Task: estimate the DFT (PBEsol) result for SrBiFeNbO6 (R3, no. 146) (-0.75% (0001) biaxial strain).
Answer: maximum spin magnetic moment on a single atom 3.480 μB, E(ε) − E(0) 0.997 meV/atom and ⟨σ∥⟩ (tension positive) -1.713 GPa

Q: What does PET-OMAD-S (machine-learned potential) give for MoPd (Pmma, no. 51)?
A: The E_f is 0.0 eV per atom.

Q: What does DFT (PBEsol) give for Ba2SH2 (I4/mmm)?
A: The refractive index at 193 nm is 1.622, the imaginary part of the refractive index at 193 nm is 1.749, the long-wavelength refractive index n∞ averaged over polarisation directions is 2.277 and the extraordinary minus ordinary refractive index is 0.023.

Task: estimate the hybrid DFT (HSE06) result for LuSbO3 (R3m).
Answer: E_f -2.4 eV per atom

Task: estimate the PET-OMat-S (machine-learned potential) result for chromium titanium aluminum carbide (P63/mmc, no. 194).
Answer: bulk modulus K 156 GPa

Task: estimate the DFT (LDA) result for MgNbFe2 (Fm-3m).
Answer: net magnetization 0.1 μB/atom

When unstrained LaCuO2 (R-3m) is measured, the volume is 18.10 Å³/atom (diffraction).
Task: estimate the vdW-DF result for delafossite LaCuO2 (+3% (11-20) biaxial strain).
Answer: V/N 20 Å3/atom

Task: estimate the PET-MAD-S 1.6 (machine-learned potential) result for BaCdPt (P4/nmm, no. 129).
Answer: V/N 27 Å3/atom

Task: estimate the DFT (r2SCAN) result for Ta2V2Si4As3P (I4mm).
Answer: calculated energy gap 0.0 eV

Task: estimate the DFT (r2SCAN) result for a sheet of TaSSe.
Answer: density of electronic states g(E) within roughly 0.2 eV on either side of the Fermi level 0.794 states/eV per atom

Q: What does MACE-MPA-0 (machine-learned potential) give for Ca2PdAu3In2 (P3m1) (+2% biaxial strain in the (0001) plane, other dimensions held)?
A: The E(ε) − E(0) is 8.217 meV/atom and the ⟨σ∥⟩ (tension positive) is 2.755 GPa.

Q: What does DFT (PBEsol) give for Cu5Sn (Cmmm, no. 65) (at 8 GPa)?
A: The V/N is 12 Å3/atom.

Task: estimate the DFT (PBEsol) result for LaSH (P-6m2).
Answer: elastic stiffness c13 36.96 GPa, elastic stiffness c33 168.5 GPa, elastic stiffness c44 47.63 GPa, Voigt-Reuss-Hill Poisson ratio ν_VRH 0.240, speed of sound (longitudinal, polycrystalline) 5.435 km/s and shear sound speed (polycrystalline) 3.177 km/s

Q: What does r²SCAN0 give for carbon disulphide (P42/mnm, no. 136) (at 1.5 GPa)?
A: The calculated energy gap is 4.1 eV.

Task: estimate the DFT (LDA) result for TiIr2 (Pnma, no. 62).
Answer: density of electronic states g(E) within roughly 0.4 eV on either side of the Fermi level 0.661 states/eV per atom

Q: What does rVV10 give for C2H8CdI2N4Te2 (P21/c, no. 14)?
A: The V/N is 18 Å3/atom.